[DFT-r2SCAN] orthorhombic BaV2O8Se (space group #62): volume = 14.2 Å³ per atom [observed: volume = 14.02 Å³/atom (296 K, diffraction)]
[revPBE+D3] rock-salt YN (space group #225): volume = 14.3 Å³ per atom [observed: volume = 14.65 Å³/atom (diffraction)]
[AM05] Ba2SmInTe5 (space group Cmc21): volume = 36.0 Å³ per atom [observed: volume = 35.76 Å³/atom (153 K, diffraction)]
[r2SCAN+U] spinel Cr2NiO4 (space group #227): volume = 10.3 Å³ per atom [observed: volume = 10.24 Å³/atom (302 K, diffraction)]
[optB86b-vdW] K2AgVS4 (space group Fddd): volume = 25.2 Å³ per atom [observed: volume = 26.18 Å³/atom (diffraction)]
[rVV10] monoclinic NiP2: volume = 15.4 Å³ per atom [observed: volume = 14.50 Å³/atom (diffraction)]
[revPBE+D3] tetragonal Hg6Cs2S7 (space group #102): volume = 27.5 Å³ per atom [observed: volume = 27.62 Å³/atom (215 K, diffraction)]
[BEEF-vdW] trigonal Zn2CaP2 (space group #164): volume = 19.6 Å³ per atom [observed: volume = 19.31 Å³/atom (diffraction)]
[DFT-HSE06] monoclinic V3LiO8 (space group #11): volume = 11.4 Å³ per atom [observed: volume = 11.48 Å³/atom (diffraction)]
[DFT (LDA)] trigonal Zn2CaN2 (space group #164): volume = 11.6 Å³ per atom
[DFT-r2SCAN] orthorhombic CuMg2 (space group #70): volume = 17.8 Å³ per atom [observed: volume = 18.22 Å³/atom (diffraction)]
[PET-OMat (a learned potential that was trained on PBE), at its own relaxed structure and not DFT's] tolbachite (CuCl2): volume = 25.5 Å³ per atom [observed: volume = 21.92 Å³/atom (diffraction)]